At the PBE-D3(BJ) level, CAN-type AlPO4 at 365 K and 2 bar shows a framework energy relative to the quartz phase of 10.4 kJ/mol per T.
According to our DFT code (r2SCAN), GaAs doped to 10^19 cm⁻³ with zinc, grown at 600 °C in 10^−1 bar of hydrogen with the anion chemical potential a fraction 0.5 of the way from the anion-poor to the anion-rich limit, and subsequently annealed at 450 °C has a log10 of the hole concentration in cm⁻³ of 19.00 and a dopant supersaturation of -0.533 eV.
According to our DFT code (PBEsol), Si: the Si(001) surface with 1 Ge, 1 O, 1 Si and 3 H added, structure e42c2a has an energy relative to the starting structure of -3.27 eV.
At the VASP (RPBE) level, Cu₃Pd/Pd(111) (ε = −2%, T = 90 °C) shows an energy change of the most favourable swap with the second atomic layer of -0.30 eV, a ΔE_ads(CO) of -1.34 eV, a frequency of the M–CO stretching mode for atop-bound CO of 439 cm^-1 and a C–O stretch frequency of on-top CO of 2058 cm^-1.
According to r2SCAN, Rh₂TlSi (#59) has a crystal density of 10.72 g/cm³, a decomposition energy ΔEd (compound minus competing phases) of 55 meV/atom, an energy of cohesion of 4.91 eV/atom and an electronic density of states at the Fermi level N(EF) of 0.32 per eV per atom.
At the RPBE level, the Re₄Ga₅Si₃(0 0 1) surface (#99) shows a RPBE-calculated carbon adsorption energy ΔE_C* of 2.40 eV, a RPBE-calculated oxygen adsorption energy ΔE_O* of 0.38 eV and a ΔE_C* − ΔE_O* (RPBE) of 2.03 eV.
According to r2SCAN+rVV10, the ZrSn₅S₁₂(0 0 1) surface (#10) has an E_vac − E_VBM (semilocal DFT) of 6.54 eV and an electron affinity (semilocal DFT) of 5.67 eV.
At the r2SCAN+rVV10 level, the LaHSe(101̄0) surface (#194) shows an ionization energy of 5.41 eV.
At the r2SCAN+rVV10 level, YSbS (#139) shows a net magnetization of 0.00 μB/atom.
At the PBE level, BaIrP (P213) shows a volume per atom of 23.2 A^3/atom.
According to HSE06, SrV2O6 (C2/m) has a theoretical bandgap energy of 4.53 eV.
According to r2SCAN+rVV10 with independent particles and HSE06's gap, at 589 nm, LiBiMgCl₆ (#146) (gap: HSE06, wavelength: 589, thickness: 500) has a refractive index n at 589 nm (below the direct band gap) of 1.98 and a double refraction at 589 nm (if that is longer than the direct-gap wavelength) of 0.089.
At the r2SCAN level, potassium tetrafluoroborate (KBF₄) (#216) shows a volume per atom of 15.4 A^3/atom. In experiments on KBF4 (Pnma), the volume is 13.90 Å³/atom (diffraction).
According to RPBE, the Ni₂NbSn(1 1 0) surface (#225) has a RPBE-calculated chlorine adsorption energy ΔE_Cl* of -1.56 eV, a *OH adsorption energy ΔE from RPBE of -0.99 eV and a difference in adsorption energy (Cl minus OH) calculated with the RPBE functional of -0.57 eV.
At the r2SCAN level, the LaNi₂B₂(1 1 2) surface (#139) (no spin) shows a WF of 3.46 eV.
At the r2SCAN+rVV10 level, TlGeSbO₆ (#149) shows an E_form of -1.51 eV/atom.
According to r2SCAN+rVV10, TlYO₂Br₂ (#59) has an E_form of -1.93 eV/atom.
At the r2SCAN level, the MgAu₉(101̄0) surface (#164) shows an E_surf of 0.92 J/m2.
According to r2SCAN+D4, the ZnSbO₂Br(0 1 0) surface (#63) has an ionization energy of 7.62 eV.
At the PBEsol level, ditellurium iodide (Te₂I) (#129) (compare: structure) shows a PBEsol equilibrium volume of 36.59 A^3/atom and a PBEsol formation energy of -0.005 eV/atom. As measured, Te2I (Pnma) has a volume of 35.98 Å³/atom (diffraction).
At the r2SCAN level, Heusler Cu2TiIn (Fm-3m) shows an E_form of -0.16 eV/atom.
According to r2SCAN, KLi₃SiO₄ (#88) has a crystal density of 2.58 g/cm³, a decomposition energy ΔEd (compound minus competing phases) of 5 meV/atom and an energy of cohesion of 4.90 eV/atom.
At the r2SCAN level, Ti5Ta2C2N6 (P-1) shows a volume per atom of 10.4 A^3/atom.
According to r2SCAN, TiIr3B4 (P63/m) has an E_form of -0.50 eV/atom.